Compound; Symmetry; Case; Functional; Remark; Calculated band gap Eg [eV]; observed
WAlN; P4/nmm, no. 129; -; optB88-vdW; -; 0.0; -
CdCu3O4; P3m1, no. 156; -; HSE06 hybrid DFT; -; 0.0; -
YScInN3; P3m1, no. 156; -1% uniaxial strain along [0001]; DFT (PBEsol); -; 1.1; -
rutile-type iron difluoride; -; +2% biaxial strain in the (001) plane; DFT (PBEsol); doubtful: the gap is so narrow that the bands may be crossed or inverted; 0.1; -
LaYTa2O8; C2, no. 5; -; PBE0@PBE; -; 6.7; -
ordered In0.5Al1.5O3; R3, no. 146; +3% biaxial strain in the (11-20) plane; HSE06@PBE; -; 5.1; -
ScZnInO4; R3m, no. 160; -0.8% uniaxial strain along [11-20]; PBE0; -; 4.2; -
CsCrP2Te7; C2, no. 5; -; PW91; -; 0.3; -
ordered PbS0.5Se0.5; R-3m, no. 166; at 0.5 GPa; rev-vdW-DF2; -; 0.3; PbS0.5Se0.5 (alloy, Fm-3m) at ambient pressure: band gap = 0.33 eV (300 K)
ScBi3O6; R3; -; DFT-LDA; -; 2.1; -
germanium(IV) selenide; I-42d, no. 122; +4.5% uniaxial strain along [001], other dimensions held; HSE06 hybrid DFT; -; 2.5; unstrained GeSe2 (P21/c): band gap = 2.74 eV (at an unstated temperature)
CdZn3Se2Te2; Pm, no. 6; at 1.5 GPa; r2SCAN meta-GGA; -; 1.2; -
GaAl2N3; P3m1; -0.75% biaxial strain in the (10-10) plane; HSE06@PBE; -; 4.3; GaAl2N3 (alloy, P63mc): band gap = 4.87 eV (film, optical transmittance and reflectance)
cubic SrTiO3; Pm-3m; +0.75% uniaxial strain along [111]; optB88-vdW; -; 1.8; unstrained SrTiO3 (Pm-3m): band gap = 3.2 eV (powder, photoelectrochemical photocurrent spectrum)
NaLiNb2O6; R32, no. 155; -; DFT (PBE); -; 2.3; -
PbSnCSe; P3m1, no. 156; -; DFT (PBE); -; 0.0; -
Zn3SSeTe; P3m1; -1.5% biaxial strain in the (0001) plane; DFT-LDA; doubtful: the gap is so narrow that the bands may be crossed or inverted; 0.1; -
MgCdZn2S4; P3m1, no. 156; -; HSE06@PBE; -; 2.9; -
rutile titanium(IV) oxide; -; -; GW (G₀W₀@PBE); -; 3.2; band gap = 3.0 eV (rutile, bulk)
Sn2SiGeO8; Pm, no. 6; -; DFT (PBE); -; 1.2; -
K4NaAgCl6; Cmmm, no. 65; -; HSE06@PBE; -; 4.3; -
sodium metaphosphate; R-3c, no. 167; +3% biaxial strain in the (0001) plane; r2SCAN meta-GGA; -; 4.2; -
Ba2ZrTiO6; Fm-3m, no. 225; -; HSEsol; -; 3.8; Ba2ZrTiO6 (alloy, Pm-3m): band gap = 3.3 eV (diffuse reflectance)
Mg2H2O3; -; nanosheet; DFT (PBEsol); -; 2.7; -